Within GGA-PBEsol, a neutral vacancy on the oxygen sublattice (VO) (site 1 of 3) in double perovskite Ca$_{2}$CoTeO$_{6}$ (40-atom cell) is found to have a net magnetic moment of the simulation cell (spin only) of 12 μB and a largest local magnetic moment (spin contribution) of 2.477 μB.

Within DFT-LDA, monoclinic Pd$_{4}$CuIn [#12] (remark: doubtful: it includes the strain energy of another functional's geometry) is found to have a formation enthalpy of -0.27 eV per atom.

a (110)-oriented tetragonal VPdAu surface [#107] (3.9 Å film) was studied in DFT-LDA, where its density of states within about 0.2 eV of the Fermi energy equals 1.153 states/eV per atom and its spin polarisation near the Fermi level equals 4.01 %.

Within GAM, a rhenium-for-molybdenum substitution (ReMo) in cubic NbMoCr$_{4}$ [#216] (1 in 4) is found to have a density of states within about 0.4 eV of the Fermi energy of 1.359 states/eV per atom.

Pd3Au2SnAs2 [Cm] was studied in HSE, where its density of states within about 0.4 eV of the Fermi energy equals 0.294 states/eV per atom.

Within GGA-PBEsol, a neutral vacancy on the scandium sublattice (VSc) in rhombohedral Mg$_{2}$ScSbO$_{6}$ [#146] (40-atom cell) is found to have a net magnetic moment of the simulation cell (spin only) of 3 μB and a largest local magnetic moment (spin contribution) of 0.522 μB.

Within r²SCAN, the (100) surface of RbICl [P-1] (18.3 Å film) is found to have an electron affinity (EA) of 3.39 eV.

A sodium-for-strontium substitution (NaSr) in rhombohedral SrPt$_{4}$Ga$_{2}$Al [#166] (1 in 4) was studied in mBEEF, where its density of states within about 0.4 eV of the Fermi energy equals 0.361 states/eV per atom.

a (100)-oriented orthorhombic GaAl$_{3}$BAs$_{5}$ surface [#44] (7.7 Å film) was studied in HSE, where its theoretical bandgap energy equals 1.19 eV.

Within HSE, the (010) surface plane of orthorhombic gersdorffite (NiAsS) (11.2 Å film) is found to have a density of states within about 0.2 eV of the Fermi energy of 0.396 states/eV per atom.

Within PET-OMAD-S (machine-learned potential), neutral palladium on the zinc site (PdZn) in tetragonal MgPd$_{2}$Zn [#139] (32-atom cell, from the pure elements) is found to have a defect formation enthalpy ΔH$_{f}$ of 0.46 eV.

In experiments on AgAlO2 (R-3m), the optical gap is 3.6 eV (powder, diffuse reflectance). delafossite AgAlO$_{2}$ [#166] was studied in vdW-DF-cx, where its theoretical largest energy gap near the Fermi level equals 1.483 eV and its theoretical energy separation between the highest filled and lowest empty states equals 1.483 eV.